DFT results

Task: estimate the r2SCAN result for SnHfO4 (Cmmm).
Answer: mean atomic volume 12.3 Å^3/atom

Task: estimate the PET-OMAD-S (machine-learned potential) result for otavite (cadmium carbonate) (R-3c, rhombohedral).
Answer: mean atomic volume 11.4 Å^3/atom
Experimentally, it has a volume of 11.39 Å³/atom (diffraction).

Task: estimate the rVV10 result for wurtzite boron phosphide.
Answer: mean atomic volume 11.9 Å^3/atom
Measurements on BP (F-43m) find a volume of 11.68 Å³/atom (diffraction).

Q: What does PET-MAD-S 1.6 (machine-learned potential) give for B2 cobalt aluminide (Pm-3m, cubic) (biaxially strained by +1.5% in the (111) plane)?
A: The mean atomic volume is 11.5 Å^3/atom.

Q: What does r2SCAN give for Zn2CaSb2 (P-3m1, trigonal)?
A: The mean atomic volume is 25.6 Å^3/atom.
As measured, Zn2CaSb2 (P-3m1) has a volume of 25.50 Å³/atom (diffraction).

Q: What does PBE give for KRbH2 (P4/mmm, tetragonal)?
A: The mean atomic volume is 25.5 Å^3/atom.

Task: estimate the LDA result for zinc-blende CdSe (F-43m) (at 1 GPa).
Answer: mean atomic volume 27.1 Å^3/atom
Experimentally, CdSe (P63mc) at ambient pressure has a volume of 28.05 Å³/atom (diffraction).

Task: estimate the r2SCAN result for β-cristobalite-type germania (I-42d, tetragonal).
Answer: mean atomic volume 16.1 Å^3/atom
Measurements on GeO2 (P42/mnm) find a volume of 9.26 Å³/atom (diffraction).

Task: estimate the r2SCAN+rVV10 result for AgZnN (F-43m).
Answer: mean atomic volume 13.2 Å^3/atom

Q: What does LDA give for rock salt rubidium fluoride (pressure: 2 GPa)?
A: The mean atomic volume is 19.6 Å^3/atom.
When RbF (Fm-3m) at ambient pressure is measured, the volume is 22.43 Å³/atom (diffraction).

Q: What does PET-OMAD-S (machine-learned potential) give for CaCu2Si2 (I4/mmm)?
A: The mean atomic volume is 15.7 Å^3/atom.
Experimentally, CaCu2Si2 (I4/mmm) has a volume of 16.32 Å³/atom (diffraction).

Q: What does PBEsol give for GaIn2AsSb2 (I-4m2, tetragonal)?
A: The mean atomic volume is 30.4 Å^3/atom.

Q: What does LDA give for zinc oxide (ZnO) (F-43m, cubic) (pressure: 2 GPa)?
A: The mean atomic volume is 11.2 Å^3/atom.
Experiment gives ZnO (P63mc) at ambient pressure a volume of 11.80 Å³/atom (diffraction).

Q: What does PBE give for antifluorite lithium selenide?
A: The mean atomic volume is 18.1 Å^3/atom.
When it is measured, the volume is 18.05 Å³/atom (diffraction).

Q: What does SevenNet-l3i5 (machine-learned potential) give for B2 WMo (Pm-3m)?
A: The mean atomic volume is 16.0 Å^3/atom.

Q: What does PBE give for gallium arsenide (GaAs)?
A: The mean atomic volume is 24.0 Å^3/atom.
In the lab, it shows a volume of 22.59 Å³/atom (diffraction).

Q: What does r2SCAN give for L12 Pt3Ti?
A: The mean atomic volume is 15.1 Å^3/atom.
When it is measured, the volume is 14.80 Å³/atom (diffraction).

Q: What does PBE give for lutetium (Lu) (P6_3/mmc, hexagonal)?
A: The mean atomic volume is 29.0 Å^3/atom.
When it is measured, the volume is 29.69 Å³/atom (diffraction).

Q: What does SevenNet-0 (machine-learned potential) give for AuInSn (P4/nmm)?
A: The mean atomic volume is 25.6 Å^3/atom.

Task: estimate the SCAN result for Cs2AgSbCl6 double perovskite (Fm-3m).
Answer: mean atomic volume 30.3 Å^3/atom
Measurements on it find a volume of 30.32 Å³/atom (213 K, diffraction).

Q: What does PBE give for Al3Ag (Pm-3m, cubic)?
A: The mean atomic volume is 17.0 Å^3/atom.

Task: estimate the TPSS result for yttrium hexaboride (YB6) (Pm-3m, cubic).
Answer: mean atomic volume 9.8 Å^3/atom

Task: estimate the r2SCAN result for NbHfC2 (R-3m, rhombohedral).
Answer: mean atomic volume 11.8 Å^3/atom

Task: estimate the LDA result for tungsten phosphide (WP) (P-6m2, hexagonal).
Answer: mean atomic volume 14.0 Å^3/atom
Experimentally, WP (Pnma) has a volume of 14.39 Å³/atom (diffraction).

Q: What does PBE give for ZrHfCN (P3m1, trigonal)?
A: The mean atomic volume is 12.4 Å^3/atom.

Task: estimate the vdW-DF-C09 result for Sc2BC2 (I4/mmm, tetragonal).
Answer: mean atomic volume 11.6 Å^3/atom

Task: estimate the PBEsol result for copper (Cu) (+2% [111] uniaxial strain).
Answer: mean atomic volume 11.4 Å^3/atom
When unstrained Cu (Fm-3m) is measured, the volume is 11.58 Å³/atom (diffraction).

Q: What does EAM (force field) give for Al5Cu (P2/m, monoclinic)?
A: The mean atomic volume is 15.9 Å^3/atom.

Task: estimate the LDA result for Bi2Mg2Ba (P-3m1, trigonal).
Answer: mean atomic volume 32.4 Å^3/atom
When it is measured, the volume is 33.63 Å³/atom (diffraction).

Task: estimate the r2SCAN result for A15 IrV3.
Answer: mean atomic volume 13.5 Å^3/atom
Experiment gives it a volume of 13.70 Å³/atom (diffraction).

Q: What does PBEsol give for B2 GaRu (Pm-3m, cubic) (pressure: 6 GPa)?
A: The mean atomic volume is 13.0 Å^3/atom.
When GaRu (Pm-3m) at ambient pressure is measured, the volume is 13.64 Å³/atom (diffraction).

Q: What does optB88-vdW give for ZnCu2GeTe4 (I-42m, tetragonal)?
A: The mean atomic volume is 28.9 Å^3/atom.